Computed values

When KBrF2 in C2/m is calculated with PET-MAD-S 1.6 (machine-learned potential), the mean atomic volume is 24.1 Å^3/atom. When In₃AlP₂As₂ in P3m1 (-3% uniaxial strain along [1-100]) is calculated with DFT (PBEsol), the mean atomic volume is 25.0 Å^3/atom. When NbMo₃S₈ in R3m is calculated with rVV10, the mean atomic volume is 18.7 Å^3/atom. We ran DFT (r2SCAN) on HgZn₄S₄Se in Imm2 and found that its mean atomic volume is 21.4 Å^3/atom. We ran PET-MAD-S 1.6 (machine-learned potential) on PtSe in P4₂/mmc and found that its mean atomic volume is 21.8 Å^3/atom. We ran DFT (r2SCAN) on NbTaAl₆ in P4/mmm and found that its mean atomic volume is 15.7 Å^3/atom. When CrB₄ in Immm is calculated with MACE-MPA-0 (machine-learned potential), the mean atomic volume is 7.5 Å^3/atom. When it is measured, the volume is 7.48 Å³/atom (293 K, diffraction). When Ti₄CuAg in P4/mmm is calculated with DFT (PBEsol), the mean atomic volume is 15.7 Å^3/atom. We ran hybrid DFT (HSE06) on ZnCdTi₄O₁₀ in Amm2 and found that its mean atomic volume is 13.9 Å^3/atom. When LaPdAs in I41md is calculated with DFT (PBEsol), the mean atomic volume is 22.0 Å^3/atom. When Sr3GeO5 in P-43m (at 5 GPa) is calculated with r²SCAN+D3(BJ), the mean atomic volume is 15.7 Å^3/atom. We ran DFT (r2SCAN) on VCuN in P4/nmm (at 12 GPa) and found that its mean atomic volume is 9.6 Å^3/atom.